DFT results

Within DFT (PBEsol), Zn4KP3 (R-3m) is found to have a volume of 19.3 Å3/atom. Experiment gives it a volume of 20.19 Å³/atom (200 K, diffraction).
CdMg<sub>2</sub>S<sub>2</sub>Se (R3m, #160) was studied in PET-OMat-S+D3(BJ) (machine-learned potential), where its volume equals 24.3 Å3/atom.